First-principles data

tetragonal CdCo3O4 (cadmium cobalt oxide) [#115]; HSE06 hybrid DFT (remark: not the ground state); elastic constant C44 51.36 GPa; largest spin moment on one atom 2.614 μB; Poisson's ratio (Hill average) 0.392; longitudinal speed of sound in a polycrystal 5.584 km/s; transverse speed of sound in a polycrystal 2.353 km/s; elastic Debye temperature 336.9 K
tetragonal Cd2Sr2SiGe [#99], fixed Sr2Mg2SiGe cell; HSE06 hybrid DFT (remark: without LO-TO splitting); highest zone-center phonon 227 cm⁻¹
monoclinic K2AuCuSe2 (potassium gold copper selenide) [#12]; r2SCAN meta-GGA; static dielectric constant 8.1
La2PdSi3 [Pmm2]; DFT-LDA (remark: doubtful: it includes the strain energy of another functional's geometry); formation energy -0.89 eV per atom
Mg6Te5S [P31m]; PET-OMat-S (machine-learned potential); mean lattice thermal conductivity at 300 K 6.185 W/(m K); lattice thermal conductivity across the c axis at 300 K 5.970 W/(m K); lattice thermal conductivity along the c axis at 300 K 6.615 W/(m K); mean lattice thermal conductivity at 300 K with a single isotope of each element 6.384 W/(m K)
trigonal TlCu3S2 (thallium copper sulfide) [#164]; HSE06 hybrid DFT; theoretical band gap 1.78 eV
tetragonal BaAgC2 (barium silver carbide) [#123]; DFT (PBEsol); density of states within about 0.2 eV of the Fermi level 0.928 states/eV per atom; elastic constant C11 184.0 GPa; elastic constant C12 75.69 GPa; elastic constant C13 35.46 GPa; elastic constant C33 103.1 GPa; elastic constant C44 30.63 GPa
rhombohedral Ti2AuC (titanium gold carbide) [#160]; HSE12s; volume 13.7 Å³ per atom
tetragonal intermetallic Rh3Cu2In [#123]; r2SCAN meta-GGA; density of states within about 0.2 eV of the Fermi level 0.831 states/eV per atom; spin polarisation near the Fermi level -42.70 %; largest spin moment on one atom 0.898 μB; Drude plasma energy (mean over directions) 5.036 eV; Drude plasma energy (in the basal plane) 5.160 eV; Drude plasma energy (along c) 4.777 eV
C [Fd-3m]; CAM-B3LYP; volume 5.6 Å³ per atom; vs expt.: volume = 5.67 Å³/atom (293 K, diffraction)
monoclinic Pb2Ti3O8 (lead titanium oxide) [#12], (010) biaxial strain, ε = +0.5%; r2SCAN meta-GGA; lattice constant a 12.47 Å; lattice constant b 5.990 Å; lattice constant c 5.170 Å; density 6.265 g/cm³; mean distance to the nearest neighbour 2.000 Å; shortest distance from Pb to its first shell of neighbours 2.289 Å
hexagonal intermetallic Ti3Ru2CoAl3 [#189]; DFT (PBEsol); elastic constant C33 233.6 GPa; elastic constant C44 68.04 GPa; Poisson's ratio (Hill average) 0.340; longitudinal speed of sound in a polycrystal 6.395 km/s; transverse speed of sound in a polycrystal 3.151 km/s; elastic Debye temperature 433.9 K